Simulation summary

We ran r2SCAN on cubic spinel CuO4Rh2 and found that its density of states within about 0.4 eV of the Fermi level is 0.695 states/eV per atom, its spin polarisation near the Fermi level is -44.76 % and its largest spin moment on one atom is 0.359 μB. In the lab, CuO4Rh2 (tetragonally distorted spinel, I41/amd) shows an ordered moment of 0.56 μB (powder, for Cu, 4 K, neutron scattering).
When Cr3Te2Se2 (C2/m) (no spin) is calculated with PBEsol, the density of states within about 0.4 eV of the Fermi level is 1.081 states/eV per atom and the energy relative to the ferromagnetic start is 185.6 meV per Cr atom.
We ran r2SCAN on AuPd5Sn6 (P-3m1) and found that its density of states within about 0.4 eV of the Fermi level is 0.386 states/eV per atom.
When AuNV3 (P4/mmm) (on the lattice of Mn3AuN) is calculated with PBEsol, the density of states within about 0.4 eV of the Fermi level is 0.955 states/eV per atom.
We ran HSE06+D3(BJ) on AgBr12Sb2 (P-1) (+2.4% biaxial strain in the (001) plane) and found that its density of states within about 0.4 eV of the Fermi level is 0.209 states/eV per atom.
We ran PBEsol on Hf3N7Ta4 (C2/m) and found that its density of states within about 0.4 eV of the Fermi level is 0.302 states/eV per atom, its shear modulus (Hill average) is 136.5 GPa, its Young's modulus (Hill average) is 356.3 GPa, its Poisson's ratio (Hill average) is 0.305, its longitudinal speed of sound in a polycrystal is 5.738 km/s and its transverse speed of sound in a polycrystal is 3.040 km/s.
When Hf8NiAu3 (P4/mmm) is calculated with TM, the density of states within about 0.4 eV of the Fermi level is 0.549 states/eV per atom.
When C20H16Br4FeS8Se8 (P-1) (-1% uniaxial strain along [010]) is calculated with rVV10, the density of states within about 0.4 eV of the Fermi level is 0.124 states/eV per atom, the spin polarisation near the Fermi level is -42.20 % and the largest spin moment on one atom is 3.595 μB.
When La5Cd2Sn (I4/mcm) is calculated with HSE06, the density of states within about 0.4 eV of the Fermi level is 0.954 states/eV per atom.
We ran SCAN on Sn5SSe5Te4 (P3m1) (+2% biaxial strain in the (0001) plane) and found that its density of states within about 0.4 eV of the Fermi level is 0.250 states/eV per atom.
We ran r2SCAN on ordered InSb0.5As0.5 (P-6m2) and found that its density of states within about 0.4 eV of the Fermi level is 0.417 states/eV per atom.
We ran HSE06 on Ag3BaGa4PdSr (I2_12_12_1) (+1.5% uniaxial strain along [001]) and found that its density of states within about 0.4 eV of the Fermi level is 0.441 states/eV per atom, its energy relative to the unstrained cell is 0.379 meV/atom and its uniaxial stress, positive in tension is 0.297 GPa.
We ran r2SCAN on Cu13Pd2 (P-1) and found that its density of states within about 0.4 eV of the Fermi level is 0.309 states/eV per atom.
When Mo2Se8TiW (P3m1) (+1.2% uniaxial strain along [11-20]) is calculated with rVV10, the density of states within about 0.4 eV of the Fermi level is 0.197 states/eV per atom, the energy relative to the unstrained cell is 1.268 meV/atom and the uniaxial stress, positive in tension is 1.548 GPa.
We ran TM on Zr8C4O (P-4m2) and found that its density of states within about 0.4 eV of the Fermi level is 0.521 states/eV per atom.
We ran r2SCAN on Co2NZr8 (C2/m) (remark: doubtful: the average over energy may be far from the value at the Fermi level itself, and can even change the other way) and found that its density of states within about 0.4 eV of the Fermi level is 0.889 states/eV per atom.
We ran PBEsol on NbMn2Ga (Fm-3m) (no spin) and found that its density of states within about 0.4 eV of the Fermi level is 1.378 states/eV per atom and its energy relative to the ferromagnetic start is 109.5 meV per Mn atom.
We ran rev-vdW-DF2 on OsAs6O12 (R-3) and found that its density of states within about 0.4 eV of the Fermi level is 0.232 states/eV per atom, its spin polarisation near the Fermi level is 36.51 % and its largest spin moment on one atom is 1.231 μB.
We ran PBEsol on BaGd2Se3 (C2/m) (+1.6% biaxial strain in the (100) plane) and found that its density of states within about 0.4 eV of the Fermi level is 1.801 states/eV per atom, its largest spin moment on one atom is 6.886 μB, its energy relative to the unstrained cell is 4.494 meV/atom and its mean in-plane stress, positive in tension is 1.610 GPa.
When GeNi2Se4 (Fd-3m) is calculated with PBEsol+SOC, the density of states within about 0.4 eV of the Fermi level is 0.652 states/eV per atom.
We ran vdW-DF3-opt2 on Ba4I2STe (P2/m) and found that its density of states within about 0.4 eV of the Fermi level is 0.496 states/eV per atom.
When Mn3PdPt2 (P3m1) (no spin) is calculated with HSE06, the density of states within about 0.4 eV of the Fermi level is 0.707 states/eV per atom and the energy relative to the ferromagnetic start is 2984 meV per Mn atom.
We ran PBEsol on AgAu5In4Sb4 (P-1) (at 6 GPa) and found that its density of states within about 0.4 eV of the Fermi level is 0.333 states/eV per atom.
When Y4Sn3Si5 (C2) is calculated with r2SCAN, the density of states within about 0.4 eV of the Fermi level is 0.386 states/eV per atom.
When Ni2S4Si (Fd-3m) is calculated with r2SCAN, the density of states within about 0.4 eV of the Fermi level is 0.752 states/eV per atom.
We ran PBEsol on Ag2GeNiSe4 (I-4) (spins ferromagnetic) and found that its density of states within about 0.4 eV of the Fermi level is 0.618 states/eV per atom, its spin polarisation near the Fermi level is -8.88 % and its largest spin moment on one atom is 0.353 μB.
We ran PBEsol on ordered Ge1.75Si0.25C (P3m1) and found that its density of states within about 0.4 eV of the Fermi level is 0.250 states/eV per atom.
When La2NiAs (Pnma) is calculated with optB88-vdW, the density of states within about 0.4 eV of the Fermi level is 0.776 states/eV per atom.
When Se6SnTe2Zr3 (P3m1) (at 4.5 GPa) is calculated with r²SCAN+rVV10, the density of states within about 0.4 eV of the Fermi level is 0.210 states/eV per atom.
We ran r2SCAN on CuFeNi2Pt (Pm) (Pm order with 43% unlike pairs) and found that its density of states within about 0.4 eV of the Fermi level is 0.797 states/eV per atom, its spin polarisation near the Fermi level is -59.78 % and its largest spin moment on one atom is 3.003 μB.
We ran r2SCAN on HfNb2S8Ta (C2/m) (+3% biaxial strain in the (100) plane, other dimensions held) and found that its density of states within about 0.4 eV of the Fermi level is 0.418 states/eV per atom.
When PtSiTa (Pnma) is calculated with WC, the density of states within about 0.4 eV of the Fermi level is 0.522 states/eV per atom.